Simulation summary

According to vdW-DF-cx, cubic Laves phase Ir2La has a cell length a of 7.653 angstrom. Experimentally, it has a = 7.686 Å (C15 Cu2Mg type).
According to revPBE, sulvanite Cu3NbSe4 (space group P-43m) has a cell length a of 5.804 angstrom. Measurements on it find a = 5.654 Å (powder).
According to r2SCAN0, B2 caesium auride has a cell length a of 4.307 angstrom. When CsAu (Pm-3m) is measured, a = 4.263 Å (CsCl type).
At the optB88-vdW level, trigonal Cd2EuP2 (space group P-3m1, No. 164) shows a cell length a of 4.357 angstrom and a cell length c of 7.056 angstrom. When it is measured, a = 4.325, c = 7.177 Å (trigonal CaAl2Si2-type, 298 K, XRD).
According to HSEsol, 1T-platinum(IV) sulfide has a cell length a of 3.511 angstrom and a cell length c of 5.551 angstrom. In experiments on it, a = 3.544, c = 5.029 Å (CdI2 type).
At the r²SCAN level, ScNi (space group Pm-3m) shows a cell length a of 3.146 angstrom. Experiment gives ScNi (Pm-3m) a = 3.171 Å (diffraction).
At the MS2 level, TmIn3 (space group Pm-3m) shows a cell length a of 4.538 angstrom. Experimentally, TmIn3 (Pm-3m) has a = 4.561 Å (ordered Cu3Au type).
According to AM05, LuN (space group Fm-3m) has a cell length a of 4.711 angstrom. As measured, it has a = 4.76 Å (powder).
According to r2SCAN+rVV10, monoclinic InBr3 (indium tribromide) (space group C2/m, No. 12) has a cell length a of 6.729 angstrom, a unit cell dimension b of 11.648 angstrom, a cell length c of 6.683 angstrom and an angle between the a and c axes of 109.16 °. Experiment gives it a = 6.646, b = 11.641, c = 6.633 Å (diffraction, on the paper's own axes).
At the LDA level, Ce2O3 (space group P-3m1) shows a cell length a of 3.762 angstrom and a cell length c of 5.872 angstrom. In the lab, Ce2O3 (P-3m1) shows a = 3.89, c = 6.059 Å (hexagonal A-type).
At the LAK level, tetragonal sodium tetrathiophosphate shows a cell length a of 6.915 angstrom and a cell length c of 7.107 angstrom. Experiment gives it a = 6.952, c = 7.076 Å (tetragonal, diffraction).
According to PBE0, n = 2 Ruddlesden–Popper O7Sr3Ti2 has a cell length a of 3.892 angstrom and a cell length c of 20.285 angstrom. Measurements on O7Sr3Ti2 (I4/mmm) find a = 3.9, c = 20.4 Å (Ruddlesden-Popper).